Computed values

SrRh₃Ga₂ [P6/mmm, hexagonal]
functional: r2SCAN
atomic volume: 18 Å^3/atom

RbK₂(SeO₃)F [Cm, monoclinic], wavelength: 1064
functional: crystal optics for second-harmonic generation (r2SCAN's bands, shifted to HSE06's gap)
birefringence value (Δn) at λ = 1064 nm: 0.043
shortest phase-matched second-harmonic wavelength: 311 nm

sodium tin tribromide [P6₃, hexagonal]
functional: r2SCAN+rVV10
lowest optical phonon frequency at Γ: 35 cm⁻¹
maximum zone-center phonon frequency with LO-TO splitting: 204 cm⁻¹
mean wavenumber of the polar vibrational modes: 69 cm⁻¹

Cs2Ni3S4 [Fddd]
functional: HSE06
computed min. direct gap: 2.78 eV

HfCoH₃ [Cmcm, orthorhombic]
functional: r2SCAN
atomic volume: 8 Å^3/atom

SrMg2F6 [Fm-3m]
functional: HSE06
computed min. direct gap: 9.25 eV
D_calc: 3.47 g/cm³

TaAl [P4/mmm, tetragonal]
functional: r2SCAN, from the Fermi surface
directionally averaged Drude plasma energy: 5.45 eV

La₂ON [R-3m, rhombohedral]
functional: PBEsol
bulk resistivity at room temperature: 17 μΩ cm

Sb₂SiS₃F₄ [C2, monoclinic]
functional: r2SCAN+rVV10
D_calc: 2.96 g/cm³
energy relative to the most stable decomposition products: 63 meV per atom
E_coh per atom: 4.12 eV per atom

grumiplucite (Bi₂HgS₄) [C2/m, monoclinic]
functional: r2SCAN
atomic volume: 26 Å^3/atom
measured: volume 25.32 Å³/atom (diffraction)

Li₂Cd₂Zn [R-3m, rhombohedral], wavelength: 250, thickness: 10
functional: PBEsol
smallest principal plasma frequency ħω_p: 6.25 eV
intermediate-to-maximum principal plasma frequency ratio: 1
reflectivity at 250 nm: 73 %
plasmonic FOM (−Re ε/Im ε) at 250 nm: 2.20
lightness in CIE L*a*b* colour space: 81
a* value: 3

Ba₃RhN₃ [P6₃/m, hexagonal]
functional: r2SCAN+rVV10
net magnetic moment μ: 0.2 μB per atom

CaTi₃N₄ [C2/m, monoclinic]
functional: r2SCAN
net magnetic moment μ: 0.0 μB per atom

cubic argentous oxide [Pn-3m, cubic]
functional: r2SCAN
averaged effective mass of the heavier carrier type (electron or hole): 1.13 m₀

KIn₄Cl₅ [I-4, tetragonal]
functional: the Bethe-Salpeter equation (on r2SCAN's bands)
E_b^BSE (lowest singlet exciton): 0.330 eV
splitting between the lowest singlet and the lowest bright exciton: 0.000 meV
offset above S_1 of the lowest singlet exciton that is not optically dark: 0.000 meV

NaAlSiS4 [I-4]
functional: LDA
maximum thickness-shear electromechanical coupling coefficient k²: 18.7 %
maximum e31,f: 0.78 C m⁻²
(e31,f²/ε)_max: 7.5 GPa

barium metaniobate [R3m, rhombohedral]
functional: r2SCAN
hydrostatic piezoelectric coefficient d_h: 15.4 pC/N
minimum principal piezoelectric strain coefficient for a field along the polar axis: -4.6 pC/N
maximum shear piezoelectric coefficient: 33.8 pC/N
maximum thickness-shear electromechanical coupling coefficient k²: 9.6 %

rock-salt gadolinium(III) nitride
functional: r2SCAN
atomic volume: 15 Å^3/atom
measured: volume 15.62 Å³/atom (diffraction)

cesium hexabromobismuthate(III) [P2₁/c, monoclinic]
functional: r2SCAN+rVV10
D_calc: 4.22 g/cm³
energy relative to the most stable decomposition products: 45 meV per atom
E_coh per atom: 2.96 eV per atom

rubidium magnesium triiodide [P6₃/mmc, hexagonal]
functional: r2SCAN+rVV10
ΔE_f: -1.4 eV per atom

K₃BaVS₅ [P6₃mc, hexagonal]
functional: r2SCAN+rVV10
D_calc: 2.58 g/cm³
energy relative to the most stable decomposition products: 250 meV per atom
E_coh per atom: 3.88 eV per atom

Cs₃Te₂Cl₂ [I4/mmm, tetragonal]
functional: r2SCAN+rVV10
net magnetic moment μ: 0.0 μB per atom

Mg2PBr [P3m1]
functional: r2SCAN+rVV10
D_calc: 2.91 g/cm³
E_coh per atom: 3.27 eV per atom

Sr2MgO2Cl2 [I4/mmm], carriers: both
functional: PBEsol, with HSE06's band energies
electron mobility along the highest-mobility axis (full matrix elements): 43 cm²/Vs
basal-plane electron mobility (tetragonal, trigonal or hexagonal crystal): 43 cm²/Vs
electron mobility along the c axis of a tetragonal, trigonal or hexagonal crystal: 30 cm²/Vs
electron weighted mobility μ_w (mobility × DOS mass^(3/2)): 14 cm²/Vs
electron transport relaxation time τ_e: 11 fs
acoustic phonon contribution to electron resistivity (to the nearest 5%): 0.0 %